## trigonal Ga₂NAs in P3m1, +1.5% biaxial strain in the (11-20) plane, other dimensions held
HSE results
remark: doubtful: the cell isn't fully relaxed
theoretical E_gap: 0.0 eV

## tetragonal MgRb₂GeTe₄ in I4̄2m, +1.6% biaxial strain in the (100) plane
B3LYP results
theoretical E_gap: 2.0 eV

## ZrPtSn in F-43m
HSE results
theoretical E_gap: 1.3 eV

## monoclinic ordered Hg₀.₅Zn₀.₅S₀.₂₅Te₀.₇₅ in Pm
HSEsol results
theoretical E_gap: 0.2 eV

## trigonal CdLiNaO₂ in P3m1, -3% biaxial strain in the (11-20) plane
r2SCANh results
theoretical E_gap: 2.3 eV

## orthorhombic PtV₃B₄ in Pmmm
vdW-DF-cx results
theoretical E_gap: 0.0 eV

## monoclinic MoTaHf₂S₄Se₄ in C2/m
vdW-DF results
remark: not the ground state
theoretical E_gap: 0.0 eV

## zinc-blende BP in F-43m, -1% uniaxial strain along [110]
B1WC results
theoretical E_gap: 2.0 eV
observed: unstrained BP (F-43m): band gap 2.1 eV